DFT results

Crystal & Space group & Case & Functional & Result & experiment \\
\hline
ZrTi2NiSi4 & Pm & - & GGA-PBE & lattice parameter a 5.131 Å; lattice parameter b 3.707 Å; lattice parameter c 6.338 Å; mass per unit volume 4.963 g cm⁻³; average nearest-neighbor distance 2.469 Å; conventional-cell β 96.43 ° & - \\
HfTiI$_{8}$ & P2 & - & PBE+D3(BJ) & lattice parameter a 6.889 Å; lattice parameter b 8.236 Å; lattice parameter c 7.051 Å; mass per unit volume 5.422 g cm⁻³; average nearest-neighbor distance 2.708 Å; conventional-cell β 108.1 ° & - \\
ZnNi$_{2}$O$_{4}$ & Fd$\bar{3}$m & no spin & GGA-PBE & lattice parameter a 8.279 Å; mass per unit volume 5.777 g cm⁻³; average nearest-neighbor distance 1.966 Å & - \\
ZrTe$_{5}$ & - & two-dimensional (2D) nanosheet & GGA-PBE & lattice parameter a 4.040 Å; lattice parameter b 13.79 Å; average nearest-neighbor distance 2.898 Å; vertical height h between the lowest and highest atoms 5.362 Å; distance from zirconium to the closest atom in its first coordination shell 2.968 Å; distance from Zr to its farthest first-shell neighbor 3.007 Å & - \\
Ca2Ni6P5 & I4/mmm & -3% uniaxial strain along [001] & GGA-PBEsol & lattice parameter a 3.861 Å; lattice parameter c 22.88 Å; mass per unit volume 5.716 g cm⁻³; average nearest-neighbor distance 2.346 Å; distance from calcium to the closest atom in its first coordination shell 2.943 Å; distance from Ca to its farthest first-shell neighbor 2.962 Å & - \\
Cu$_{2}$CoSnS$_{4}$ & Fmm2 & - & GGA-PBEsol & lattice parameter a 7.539 Å; lattice parameter b 7.568 Å; lattice parameter c 10.49 Å; mass per unit volume 4.807 g cm⁻³; average nearest-neighbor distance 2.255 Å; distance from cobalt to the closest atom in its first coordination shell 2.208 Å & Cu2CoSnS4 (tetragonal, I-42m): density 4.56 g/cm³ (calculated from lattice parameters, X-ray) \\
InGaAs2 & Cm & +1.6% uniaxial strain along [010] & GGA-PBEsol & lattice parameter a 13.75 Å; lattice parameter b 4.215 Å; lattice parameter c 11.68 Å; mass per unit volume 5.436 g cm⁻³; average nearest-neighbor distance 2.499 Å; distance from arsenic to the closest atom in its first coordination shell 2.437 Å & - \\
ZrTiN2 & P4/mmm & - & GGA-PBEsol & lattice parameter a 3.122 Å; lattice parameter c 4.394 Å; mass per unit volume 6.477 g cm⁻³; average nearest-neighbor distance 2.197 Å; distance from zirconium to the closest atom in its first coordination shell 2.197 Å; distance from Zr to its farthest first-shell neighbor 2.208 Å & - \\
hexagonal GeSb$_{2}$Te$_{4}$ & - & - & GGA-PBE & lattice parameter a 4.326 Å; lattice parameter c 39.37 Å; mass per unit volume 6.453 g cm⁻³; average nearest-neighbor distance 3.023 Å & a = 4.252, c = 41.13 Å (21-layer polytype, powder, X-ray diffraction), density 6.467 g/cm³ (stable, layered, calculated from lattice parameters) \\
SnGe & R-3m & - & r²SCAN & lattice parameter a 4.333 Å; lattice parameter c 21.51 Å; mass per unit volume 5.452 g cm⁻³; average nearest-neighbor distance 2.627 Å; distance from tin to the closest atom in its first coordination shell 2.650 Å; distance from Sn to its farthest first-shell neighbor 2.753 Å & - \\
cubic perovskite SrCoO$_{3}$ & - & spins ferromagnetic & GGA-PBE & lattice parameter a 3.838 Å; mass per unit volume 5.714 g cm⁻³; average nearest-neighbor distance 2.078 Å & SrCoO3 (cubic perovskite, Pm-3m): a = 3.829 Å; SrCoO3 (perovskite, Pm-3m): density 5.605 g/cm³ (from unit-cell volume) \\
Sn$_{2}$STe & Cm & -2% uniaxial strain along [100] & GGA-PBEsol & lattice parameter a 7.237 Å; lattice parameter b 4.286 Å; lattice parameter c 7.379 Å; mass per unit volume 6.121 g cm⁻³; average nearest-neighbor distance 2.932 Å; distance from tellurium to the closest atom in its first coordination shell 3.107 Å & - \\
RbCuMnS$_{2}$ & I$\bar{4}$m2 & - & GGA-PBEsol & lattice parameter a 3.877 Å; lattice parameter c 13.42 Å; mass per unit volume 4.411 g cm⁻³; average nearest-neighbor distance 2.565 Å; distance from copper to the closest atom in its first coordination shell 2.356 Å; distance from Cu to its farthest first-shell neighbor 2.356 Å & - \\
PdAuSn$_{8}$ & C222 & - & GGA-PBE & lattice parameter a 6.577 Å; lattice parameter b 11.69 Å; lattice parameter c 6.614 Å; mass per unit volume 8.180 g cm⁻³; average nearest-neighbor distance 2.837 Å; distance from gold to the closest atom in its first coordination shell 2.901 Å & - \\
In$_{3}$GaAsSb$_{3}$ & Cm & +1.5% uniaxial strain along [100] & GGA-PBEsol & lattice parameter a 14.96 Å; lattice parameter b 4.455 Å; lattice parameter c 7.719 Å; mass per unit volume 5.606 g cm⁻³; average nearest-neighbor distance 2.657 Å; distance from indium to the closest atom in its first coordination shell 2.658 Å & - \\
Hg3AsSe4I & P63mc & - & GGA-PBEsol & lattice parameter a 7.742 Å; lattice parameter c 9.902 Å; mass per unit volume 7.233 g cm⁻³; average nearest-neighbor distance 2.580 Å; distance from selenium to the closest atom in its first coordination shell 2.428 Å; distance from Se to its farthest first-shell neighbor 2.659 Å & a = 7.69, c = 9.968 Å (hexagonal) \\